As measured, LaMn2Si2 (I4/mmm) has a volume of 18.03 Å³/atom (diffraction). When lanthanum manganese silicide (LaMn2Si2) (I4/mmm) is calculated with PET-OMat-S (machine-learned potential), the volume is 17.1 Å³ per atom.

When an ordered Sr0.5Ca0.5Zn2P2(010) slab (C2/m) (6.0 Å thin film) is calculated with PW91, the electron affinity is 2.86 eV.

When intermetallic ThSc3 (Pm-3m) is calculated with DFT-PBEsol, the volume is 25.3 Å³ per atom.

We ran DFT (LDA) on ordered LiTa0.5Nb0.5O3 (R3) and found that its volume is 10.2 Å³ per atom.

When ordered Na1.5Li0.5O (Pn-3m) is calculated with DFT (LDA) (remark: doubtful: the cell and its end members may not have kept one structure), the energy of mixing from Na2O and Li2O in the Fm-3m structure is 98.48 meV/atom.

When the (11-20) face of yttrium indium phosphide (YInP2) (R-3m) (4.0 Å thin film) is calculated with PET-OMat-S (machine-learned potential), the surface energy is 0.60 J/m².

Experiment gives CsH2PO4 (P21/m) a volume of 14.67 Å³/atom (diffraction). We ran r2SCAN+rVV10 on monoclinic CDP (P2_1/m) and found that its volume is 13.8 Å³ per atom.

When an ilmenite zinc metastannate(0001) slab (9.4 Å thin film) is calculated with DFT-PBEsol, the ionization potential is 6.96 eV.

When indium copper oxide (InCu3O2) (R-3m) is calculated with DFT-PBE, the density of states within about 0.4 eV of the Fermi level is 0.080 states/eV per atom.

When a bromine dopant on a sulfur site (Br_S) (site 1 of 3) in Rb2GeS3 (C2/m) (with 5.56% bromine) is calculated with DFT-PBEsol, the net spin moment of the cell is 1 μB and the largest spin moment on one atom is 0.161 μB.

We ran DFT-r2SCAN on boron nitride (P-6m2) (remark: doubtful) and found that its hole mass (harmonic mean over directions) is 0.955 m_e.

We ran PBEsol+D3(BJ) on a neutral As vacancy in zinc-blende AlAs (F-43m) (32-atom cell) and found that its net spin moment of the cell is 0.926 μB and its largest spin moment on one atom is 0.157 μB.

Experimentally, ZrO2 (monoclinic, P21/c) has a mean surface energy of 3.4 J/m² (surface enthalpy, anhydrous surface, averaged over facets, calorimetry on nanoparticles). When a m-zirconium oxide(001) slab (5.2 Å thin film) is calculated with DFT-PBE (remark: doubtful: it includes the strain energy of another functional's geometry), the surface energy is 1.12 J/m².

When the (11-20) surface of TaNbN2 (P-6m2) (4.4 Å film) is calculated with r2SCAN+SOC, the density of states within about 0.2 eV of the Fermi level is 0.601 states/eV per atom.

In the lab, MgSiO3 (R-3) shows a = 4.728, c = 13.559 Å (ilmenite type) and a density of 3.81 g/cm³ (ilmenite type, from unit cell). When ilmenite-type magnesium metasilicate is calculated with DFT (LDA), the lattice constant a is 4.705 Å, the lattice constant c is 13.44 Å, the density is 3.883 g/cm³, the mean distance to the nearest neighbour is 1.801 Å and the shortest distance between two atoms is 1.757 Å.

When a MnP-type platinum monogermanide(010) slab (Pnma) (7.5 Å thin film) is calculated with DFT-PBE, the mean distance to the nearest neighbour is 2.492 Å, the distance between the film's outermost nuclei is 5.811 Å and the shortest distance between two atoms is 2.463 Å.